Calculated properties

With HSE12s, we obtain for Hf2InSc4Tl [P4/mmm] ((001)-plane biaxial strain: -0.75%) a V/N of 23.2 Å3/atom.

With SevenNet-l3i5 (machine-learned potential), we obtain for D022 TaPd3 [I4/mmm] (+1% biaxial strain in the (110) plane) a V/N of 15.8 Å3/atom. Measurements on unstrained TaPd3 (I4/mmm) find a volume of 15.01 Å³/atom (diffraction).

Calculations on AgCuZnSnSe4 [C2] (C2 order) with DFT-HSE06 yield a V/N of 25.0 Å3/atom.

With LAK, we obtain for B3In2N5 [I-4m2] (8 GPa) a V/N of 9.0 Å3/atom.

Calculations on BaCo2O6Pb [P-6m2] (NM calculation) with DFT-r2SCAN yield a V/N of 12.6 Å3/atom.

With DFT-r2SCAN, we obtain for Se4SrY2 [P2/m] a V/N of 30.4 Å3/atom.

Calculations on K3NiO2 [P4_2/mnm] with mBEEF yield a V/N of 21.9 Å3/atom. In the lab, K3NiO2 (P41212) shows a volume of 21.34 Å³/atom (diffraction).

Calculations on CrHfN3V [P3m1] with DFT-PBEsol yield a V/N of 9.5 Å3/atom.

With rVV10, we obtain for ClF3Si [Cmc2_1] (4 GPa) a V/N of 14.6 Å3/atom.

Calculations on TaTi2SiC4 [P3m1] with DFT-r2SCAN yield a V/N of 12.7 Å3/atom.

Calculations on FrCsAu6Se4 [C2/m] (+2.4% biaxial strain in the (010) plane) with DFT-HSE06 yield a V/N of 35.7 Å3/atom.

Calculations on Ag3CuIn2 [Amm2] with SevenNet-l3i5 (machine-learned potential) yield a V/N of 18.6 Å3/atom.

Calculations on Sc4TiCd5 [P4/mmm] (+1% biaxial strain in the (110) plane) with DFT-r2SCAN (remark: doubtful) yield a V/N of 21.5 Å3/atom.

With GAM, we obtain for C3TiV3 [R3m] ((0001)-plane biaxial strain: -3%) a V/N of 9.7 Å3/atom.

Calculations on Cd4CuPd5 [P4/mmm] with DFT-r2SCAN yield a V/N of 16.3 Å3/atom.

Calculations on Co2NZr8 [C2/m] with DFT-r2SCAN yield a V/N of 18.9 Å3/atom.

With r2SCAN+D3(BJ), we obtain for HfSe2Te2Ti [P-3m1] a V/N of 25.7 Å3/atom.

Calculations on Al4CoGe2Sc2 [I4/mmm] ((100)-plane biaxial strain: -2.4%) with DFT-HSE06 yield a V/N of 16.1 Å3/atom.

Calculations on Ag2FeGeSe4 [Pmn2_1] with DFT-r2SCAN (remark: not the ground state) yield a V/N of 24.8 Å3/atom.

With DFT-PBEsol, we obtain for CrB-type BV a V/N of 8.9 Å3/atom. In experiments on it, the volume is 9.16 Å³/atom (295 K, diffraction).

Calculations on Co3Ni [P6_3/mmc] ([1-100] axis strained uniaxially by -2.4%) with MEAM (force field) yield a V/N of 10.9 Å3/atom.

With PET-OMat-S (machine-learned potential), we obtain for Co4Ge4Pt3 [P3m1] a V/N of 14.2 Å3/atom.

Calculations on CoFe3Ni7Pt [Pmmm] with DFT-PBEsol yield a V/N of 11.1 Å3/atom.

Calculations on As4BiGaIn4 [R3m] with DFT-r2SCAN yield a V/N of 29.2 Å3/atom.